Computed values

- Li3TiIn4 (space group P4/mmm), (104) surface: r²SCAN E_vac − EF 3.88 eV
- Ag2Ga2SeS3 (space group C2): r²SCAN average volume per atom 22.3 A^3/atom
- TiTa6W5 (space group Amm2), (120) surface: r²SCAN E_vac − EF 4.82 eV
- kesterite copper zinc silicon sulfide (space group I-4): r²SCANh calculated band gap 2.86 eV; vs experimental value: Cu2ZnSiS4 (wurtz-stannite, Pmn21): band gap = 2.99 eV (indirect, E perpendicular to c, extrapolated to 0 K)
- (112)-oriented ordered Ag2Te0.5S2.5 surface (space group I4/m): r²SCAN specific surface energy 0.39 J/m2
- NiTi2O5 (space group Cmcm): r²SCAN with the gap of HSE06, with independent particles Im(ñ) of the film at 193 nm 1.01, n (film, λ = 193 nm) 2.64, absorber thickness for OD = 3 at λ = 193 nm 102 nm
- CaMg2NiGe3 (calcium magnesium nickel germanide) (space group C2/m): r²SCAN ρ_calc 4.60 g cm⁻³, formation energy ΔEcp relative to the most competing phases 77 meV atom⁻¹, atomisation energy per atom 3.51 eV/atom, DOS at EF 0.28 per eV per atom
- ordered CuIn0.5Ga0.5Se0.5S1.5 (space group P1): r²SCAN κ_lat along the a axis at 300 K from the phonon Boltzmann equation in r2SCAN 6.88 W/m·K, component of the lattice thermal conductivity tensor along b at 300 K (DFT-r2SCAN, BTE) 6.18 W/m·K, c-axis κ_lat at 300 K from first-principles Boltzmann transport (r²SCAN) 7.11 W/m·K, phonon mean free path at 50% cumulative lattice thermal conductivity at 300 K (BTE, r2SCAN) 183.5 nm, isotropic average of the lattice thermal conductivity tensor at 300 K without isotopic disorder (phonon Boltzmann equation, r2SCAN meta-GGA) 6.62 W/m·K, fractional four-phonon contribution to the inverse lifetime of heat-carrying phonons at 300 K from Boltzmann transport theory at the r2SCAN level 13.5 %
- zeta-Ta4C3 (space group R-3m): r²SCAN lowest principal value of ρe-ph at 300 K from the r2SCAN functional 19.30 micro-ohm cm
- Sc5SbSe4 (space group Immm): r²SCAN+rVV10 plasma frequency anisotropy ωp,mid/ωp,max along the principal axes 0.93, α_sol (flat surface) 50 %, daylight transmittance at a film thickness of 200 nm 0.00 %, −ε′/ε″ (555 nm) 0.00, reflectance (555 nm) 22 %, reflectance difference between polarizations at 555 nm 2 points
- Gd7Ni2Te2 (gadolinium nickel telluride) (space group Imm2): r²SCAN (remark: the magnetic order is undecided) maximum on-site magnetic moment 7.54 μB, net magnetization 2.13 T, modulus of the electron spin polarization P(EF) 5 %, FM stabilisation energy against the most favourable competing order 3 meV per magnetic atom
- Ac4Ir2Cl (space group R-3m): r²SCAN+D4 shear modulus G 16 GPa, Young's modulus (Y) 43 GPa
- Na2In2GeS6 (space group Cc): r²SCAN calculated band gap 2.81 eV; vs experimental value: band gap = 3.17 eV (powder, 298 K, UV-vis diffuse reflectance)
- Hg2SnSiAs4 (space group I-4), (110) surface: r²SCAN specific surface energy 0.50 J/m2
- Mn3Pd7 (space group C2/m), (010) surface: r²SCAN+rVV10 E_vac − EF 4.65 eV
- ScMo2O6 (scandium molybdenum oxide) (space group P4_2/mnm): r²SCAN formation energy -2.56 eV/atom
- Y3VO6 (space group R-3): harmonic phonons in HSE06 (with PBEsol+U's Born charges) ⟨ωph⟩ (HSE06) 333 1/cm, harmonic ZPVE at the HSE06 level 61.9 meV atom⁻¹, minimum phonon frequency over cell-doubling q-points from HSE06 (negative values denote imaginary frequencies) 80 1/cm, HSE06 maximum phonon frequency ω_max 664 1/cm, per-axis RMS thermal displacement of O atoms at 0 K from HSE06 0.0553 angstrom, HSE06-calculated mean force constant of the oxygen sublattice 172 N/m
- (10-10)-oriented C14 NbMn2 surface: r²SCAN E_vac − EF 4.02 eV
- (01-11)-oriented LaGaGeH surface (space group P3m1): r²SCAN+rVV10 specific surface energy 0.69 J/m2
- ZnAlSbTe (space group R3m): mBJ calculated minimum direct gap minus fundamental gap with the modified Becke–Johnson potential 0.00 eV
- Ba4Pt3O9 (space group P1): HSE06, with r²SCAN's spin-orbit correction calculated band gap energy Eg of the photodiode material 3.30 eV
- stannite-type CuZn2GaSe4: HSE06 with spin-orbit coupling where it matters, averaged at 300 K, over all directions direction-averaged hole mass from HSE06 0.69 m₀
- intermetallic Ag2Au3Zn3 (space group P4mm): r²SCAN shear modulus G 21 GPa, Young's modulus (Y) 61 GPa
- YGaN2 (yttrium gallium nitride) (space group Pna2_1): HSE calculated band gap 3.59 eV
- AlSiAs (space group R3m): r²SCAN ρ_calc 3.26 g cm⁻³, formation energy ΔEcp relative to the most competing phases 76 meV atom⁻¹, atomisation energy per atom 4.05 eV/atom
- ScNi4Zn8 (space group I4/mmm), element: Sc: r²SCAN, harmonic RMS displacement of Sc along one axis at 298 K (r2SCAN) 0.108 angstrom
- intermetallic Na2AuBi (space group Cmcm): r²SCAN net magnetic moment μ 0.00 μB per atom
- (10-11)-oriented hcp nickel surface (space group P6_3/mmc): r²SCAN specific surface energy 2.21 J/m2; vs experimental value: Ni (Fm-3m): mean surface energy = 1.94 J/m² (at melting point, in vacuum, zero creep)
- Mg2SiO4 (space group Cmc21): r²SCAN0 static dielectric constant 13.9; vs experimental value: Mg2SiO4 (forsterite, Pnma): static permittivity = 6.22 (298 K)
- intermetallic Sc4Zn3In (space group R-3m): r²SCAN ρ_calc 5.23 g cm⁻³, formation energy ΔEcp relative to the most competing phases 10 meV atom⁻¹, atomisation energy per atom 3.30 eV/atom, DOS at EF 0.80 per eV per atom
- thortveitite-type Sc2Ge2O7 (space group C2/m): r²SCAN0 calculated minimum vertical gap between the valence and conduction bands 7.69 eV, calculated E_gap with SO coupling 7.67 eV, ρ_calc 4.27 g cm⁻³, formation energy ΔEcp relative to the most competing phases -3 meV atom⁻¹
- (130)-oriented Zr3GeO surface (space group Cmcm): r²SCAN E_vac − EF 3.64 eV